Computed values

When L12 Cu<sub>3</sub>Au (Pm-3m) (+3% [001] uniaxial strain) is calculated with CHGNet 0.3.0 (machine-learned potential), the atomic volume is 13 Å³/atom. Experimentally, unstrained Cu3Au (Pm-3m) has a volume of 13.08 Å³/atom (diffraction). We ran DFT (PBE) on Ag<sub>6</sub>SiMoO<sub>8</sub> (R3) ((10-10) biaxial strain, ε = +0.75%) and found that its atomic volume is 16 Å³/atom. When SnSi<sub>5</sub>Ge<sub>6</sub> (P3m1) ((0001) biaxial strain, ε = +1.5%) is calculated with DFT (r2SCAN), the atomic volume is 23 Å³/atom. We ran DFT (r2SCAN) on ordered Sc<sub>0.8</sub>In<sub>0.2</sub>N (I4/m) ((001) biaxial strain, ε = -1%) and found that its atomic volume is 12 Å³/atom. We ran SevenNet-l3i5+D3(BJ) (machine-learned potential) on wurtzite AlN (P6<sub>3</sub>mc) ((11-20) biaxial strain, ε = -1.5%) and found that its atomic volume is 10 Å³/atom. Measurements on unstrained AlN (P63mc) find a volume of 10.43 Å³/atom (diffraction). We ran Tersoff (force field) on Ge5Si11 (Pm) (+0.5% biaxial strain in the (001) plane) and found that its atomic volume is 21 Å³/atom. We ran DFT (PBEsol) on MnP-type NiSi (Pnma) ((001) biaxial strain, ε = +1.6%) and found that its atomic volume is 12 Å³/atom. In the lab, unstrained NiSi (Pnma) shows a volume of 12.10 Å³/atom (diffraction). We ran DFT-LDA on SiGe (Cm) (at 3 GPa) and found that its atomic volume is 21 Å³/atom.